ordered In₀.₂₅Ga₀.₇₅As₀.₅Sb₀.₅ in #35
functional: GGA-PBE
volume per atom: 28.3 Å3/atom

LiTaO₃ in #127
functional: GGA-PBEsol
volume per atom: 11.3 Å3/atom
measured: LiTaO3 (R3c): volume 10.57 Å³/atom (293 K, diffraction)

Ba2SrTi3O9 in P4/mmm
functional: rigid-ion Morse (force field)
volume per atom: 12.6 Å3/atom

Nb₂MoReS₈ in #25, +1.6% strain applied along the [100] axis
functional: PBE+D3(BJ)
volume per atom: 17.9 Å3/atom

ordered In₀.₅Ga₀.₅P₀.₅Sb₀.₅ in #156, external pressure of 6 GPa
functional: GGA-PBEsol
volume per atom: 24.6 Å3/atom

antiperovskite La₃AlC, biaxial ε∥ = +1.5%, (001) plane
functional: GGA-PBE
volume per atom: 28.8 Å3/atom

MnBN₂ in #187
functional: rVV10
volume per atom: 12.7 Å3/atom

KTiOSe in #25, biaxial ε∥ = +1.5%, (100) plane
functional: GGA-PBEsol
volume per atom: 23.6 Å3/atom

Hf2Zr2SnO10 in R-3m
functional: GGA-PBEsol
volume per atom: 10.8 Å3/atom

Sc5InN6 in C2/m
functional: GGA-PBEsol
volume per atom: 11.4 Å3/atom

Ga₂AlAs₃ in #44
functional: PET-OMat-S (machine-learned potential)
volume per atom: 23.7 Å3/atom

BiTaSe4 in Cmmm
functional: MACE-MPA-0 (machine-learned potential)
volume per atom: 28.4 Å3/atom

Li₂CO₃ in #12
functional: GGA-PBEsol
volume per atom: 8.9 Å3/atom
measured: Li2CO3 (C2/c): volume 9.73 Å³/atom (diffraction)

Ta2AsP in Imm2, -1% biaxial strain in the (001) plane
functional: GGA-PBEsol
volume per atom: 16.1 Å3/atom

CdZnSeTe in R3m, +2.4% biaxial strain in the (10-10) plane
functional: r²SCAN
volume per atom: 29.5 Å3/atom

rock-salt CsBr, biaxial ε∥ = -1.5%, (001) plane
functional: GGA-PBE
volume per atom: 49.1 Å3/atom

MoIr in #166, biaxial ε∥ = +4.5%, (0001) plane
functional: SevenNet-0 (machine-learned potential)
volume per atom: 15.9 Å3/atom
measured: unstrained MoIr (Pmma): volume 14.64 Å³/atom (diffraction)

ordered Mg₀.₂₅Zn₀.₇₅O in #156, biaxial ε∥ = +0.5%, (112̄0) plane
functional: GGA-PBEsol
volume per atom: 11.9 Å3/atom

Au₃SbBi₂ in #156
functional: GGA-PBEsol
volume per atom: 27.0 Å3/atom

CoAl in #198
functional: PET-OMat-S (machine-learned potential)
volume per atom: 12.1 Å3/atom

GdYbAl2O6 in P-3m1, at 10 GPa
functional: GGA-PBEsol
volume per atom: 11.1 Å3/atom

Pu2C3-type La₂C₃, biaxial ε∥ = -0.8%, (001) plane
functional: GGA-PBE
volume per atom: 17.0 Å3/atom
measured: unstrained La2C3 (I-43d): volume 17.14 Å³/atom (diffraction)

Sr₃HfTi₂O₉ in #123, biaxial ε∥ = +1%, (100) plane
functional: GGA-PBEsol
volume per atom: 12.7 Å3/atom

perovskite BaSnO₃
functional: r²SCAN
volume per atom: 14.1 Å3/atom
measured: volume 13.87 Å³/atom (diffraction)

ZrNb₇N₈ in #47
functional: MACE-MPA-0 (machine-learned potential)
volume per atom: 11.2 Å3/atom

Co₃SeSn₂O in #160
functional: GGA-PBEsol
volume per atom: 14.6 Å3/atom

R8 Si in R-3
functional: EDIP (force field)
remark: doubtful: it relaxed to a cell whose proportions differ from the given one's by over 8%
volume per atom: 18.5 Å3/atom
measured: Si (Fd-3m): volume 20.02 Å³/atom (diffraction)

SnW₂O₈ in #65
functional: PW91
volume per atom: 12.1 Å3/atom

AgNiIn2 in Pmm2, at 16 GPa
functional: MACE-MPA-0 (machine-learned potential)
volume per atom: 16.4 Å3/atom

rock-salt ZnO in Fm-3m, -0.5% biaxial strain in the (001) plane
functional: r²SCAN+D3(BJ)-ATM
volume per atom: 9.6 Å3/atom
measured: unstrained ZnO (P63mc): volume 11.90 Å³/atom (298 K, diffraction)

Ruddlesden-Popper Ba₂ZrO₄ in #139, +3% strain applied along the [110] axis
functional: GGA-PBEsol
volume per atom: 17.0 Å3/atom
measured: unstrained Ba2ZrO4 (I4/mmm): volume 17.16 Å³/atom (diffraction)

fluorite CaF₂
functional: PET-MAD-S 1.6+D3(BJ) (machine-learned potential)
volume per atom: 13.4 Å3/atom
measured: volume 13.58 Å³/atom (diffraction)